Computed values

GGA-PBE run on ordered NiGe₀.₅Si₀.₅ [No. 11] finished: cell volume per atom = 13.0 Å³ per atom
PET-OMAD-S (machine-learned potential) run on Zn3STe2 [F222] finished: cell volume per atom = 24.9 Å³ per atom
PET-OMAD-S (machine-learned potential) run on In2AlAs3 [I-4m2] finished: cell volume per atom = 26.3 Å³ per atom
GGA-PBE run on TiMoSi₄ (titanium molybdenum silicide) [No. 22] finished: cell volume per atom = 13.9 Å³ per atom
PET-OMat-S (machine-learned potential) run on ordered Hf₀.₅Ti₀.₅Si₂ [No. 38] finished: cell volume per atom = 15.4 Å³ per atom
PET-OMat-S (machine-learned potential) run on marcasite lithium superoxide finished: cell volume per atom = 9.1 Å³ per atom [measured: volume = 9.61 Å³/atom (diffraction)]
r2SCAN+D3(BJ)-ATM run on BP [R-3m] finished: cell volume per atom = 11.6 Å³ per atom [measured: BP (F-43m): volume = 11.68 Å³/atom (diffraction)]
GGA-PBE run on ordered LiBr₀.₂₅Cl₀.₇₅ [No. 221] finished: cell volume per atom = 18.0 Å³ per atom
r²SCAN run on NiIrSi2 [Pmn21] finished: cell volume per atom = 13.3 Å³ per atom
rev-vdW-DF2 run on SnSTe [P3m1] finished: cell volume per atom = 27.0 Å³ per atom
rigid-ion Morse (force field) run on ordered Sn₀.₅Ge₀.₅O₂ [No. 65] finished: cell volume per atom = 10.6 Å³ per atom
PET-OMat-S (machine-learned potential) run on In₁₀AlGaN₁₂ (indium aluminum gallium nitride) [No. 121] finished: cell volume per atom = 15.2 Å³ per atom
r²SCAN run on ScGaO₃ (scandium gallium oxide) [No. 161] finished: cell volume per atom = 10.6 Å³ per atom
optB88-vdW run on In2Ga2As2SbP [Pm] finished: cell volume per atom = 27.7 Å³ per atom
PET-OMat-S (machine-learned potential) run on AgCuBr2 [R3m] finished: cell volume per atom = 26.8 Å³ per atom
GGA-PBEsol run on ordered Mg₀.₄Cd₀.₆O [No. 8] finished: cell volume per atom = 14.3 Å³ per atom
GGA-PBE run on B2 nickel monoaluminide [No. 221] finished: cell volume per atom = 12.1 Å³ per atom [measured: volume = 11.96 Å³/atom (diffraction)]
EAM (force field) run on AgCuAl [R3m] finished: cell volume per atom = 15.3 Å³ per atom
MACE-MPA-0+D3(BJ) (machine-learned potential) run on Cd3ZnCl8 [C2/m] finished: cell volume per atom = 24.0 Å³ per atom
MACE-MPA-0 (machine-learned potential) run on ordered In₀.₅Ga₀.₅N [No. 156] finished: cell volume per atom = 13.8 Å³ per atom
r²SCAN run on zinc-blende indium arsenide finished: cell volume per atom = 28.5 Å³ per atom [measured: volume = 27.79 Å³/atom (diffraction)]
r²SCAN run on ZrTiGeSi₃ [No. 5] finished: cell volume per atom = 15.8 Å³ per atom
GGA-PBEsol run on intermetallic CoNiAl₅ [No. 8] finished: cell volume per atom = 13.7 Å³ per atom
GGA-PBE run on ordered InSb₀.₂₅P₀.₇₅ [No. 215] finished: cell volume per atom = 28.8 Å³ per atom